DFT results

| Compound | Space group | System | Theory | Remark | Result | observed |
|---|---|---|---|---|---|---|
| Ruddlesden-Popper Sr2TiO4 | I4/mmm | -0.5% uniaxial strain along [001] | DFT (r2SCAN) | - | computed band gap Eg 2.4 eV | unstrained Sr2TiO4 (Ruddlesden-Popper n=1 layered perovskite, tetragonal, I4/mmm): band gap = 3.33 eV (powder, UV-Vis diffuse reflectance) |
| rock-salt NaF | Fm-3m | (001) in-plane biaxial strain of -0.5% | DFT (PBEsol) | without LO-TO splitting | highest-frequency Γ mode without LO–TO splitting 252 cm-1 | unstrained NaF (Fm-3m): highest zone-centre phonon = 250.5 cm⁻¹ |
| B2 AlRh | Pm-3m | pressure: 1.5 GPa | AM05 | - | density of states within about 0.2 eV of the Fermi energy 0.258 states/eV per atom; Fermi-surface average of vF 5.801 10⁵ m/s; ħω_p (directional average) 4.931 eV; orientationally averaged ρλ figure of merit 17.00 10⁻¹⁶ Ω m² | - |
| hexagonal VN | P-62m | - | DFT (PBE) | - | V/N 9 Å³/atom | VN (Fm-3m): volume = 8.82 Å³/atom (293 K, diffraction) |
| cubic LiCs3F4 | Pm-3m | - | HSE06@PBE | - | computed band gap Eg 6.2 eV | - |
| cubic LiI | Fm-3m | - | DFT (PBEsol) | - | length of lattice vector a 5.901 Å; ρ_calc 4.327 g/cc; mean distance to the closest neighbouring atom 2.950 Å; shortest I nearest-neighbour distance 2.950 Å; d_max from I to its first coordination shell 2.950 Å | a = 6 Å (rock salt, X-ray diffraction), density = 4.06 g/cm³ (B1) |
| zinc-blende GaP | F-43m | - | PET-OMAD-S (machine-learned potential) | - | κl,avg (300 K) 99.10 W m⁻¹ K⁻¹; mean phonon thermal conductivity κph at 300 K, excluding phonon-isotope scattering 110.4 W m⁻¹ K⁻¹ | thermal conductivity = 77 W/(m K) (zincblende, 298 K) |
| tetragonal NbSiAs | P4/nmm | pressure: 2 GPa | DFT (PBEsol) | - | change in cell volume -1.168 % | - |
| 3C-SiC | F-43m | +2% uniaxial strain along [001], other dimensions held | GFN1-xTB (tight binding) | doubtful | mh* (harmonic average over directions) 0.722 m_e | unstrained SiC (3C, F-43m): hole mass = 0.45 m_e |
| rhombohedral GaInN2 | R3m | - | GFN1-xTB (tight binding) | - | V/N 15 Å³/atom | - |
| orthorhombic AlIn2NP2 | Imm2 | with the lattice vectors of Ga2AlNP2 | DFT (PBEsol) | - | mean distance to the closest neighbouring atom 2.151 Å; ⟨dNN⟩ (In site, 4-fold coordination) 2.305 Å | - |
| B1 CaS | - | under uniaxial strain of +2% in the [001] direction | MACE-MPA-0+D3(BJ) (machine-learned potential) | - | strain energy Es 3.470 meV atom⁻¹; uniaxial stress (+ tensile, − compressive) 2.378 GPa | - |
| PbFCl-type BaFI | - | - | PET-OMAD-S (machine-learned potential) | - | lowest zone-center optical phonon frequency (negative if imaginary) 59.80 cm-1 | - |
| tetragonal AlGa2As3 | I-4m2 | ε = +2.25% along [100], all other strain components zero | DFT (r2SCAN) | - | electron effective mass 0.07 m_e | - |
| α-Ta | - | - | DFT (PBEsol) | - | V/N 18 Å³/atom | volume = 18.06 Å³/atom (diffraction) |
| trigonal Mg2SrAs2 | P-3m1 | with the lattice vectors of SrMg2Sb2 | DFT (PBEsol) | - | mean distance to the closest neighbouring atom 2.916 Å; ⟨dNN⟩ (As site, 4-fold coordination) 2.826 Å | - |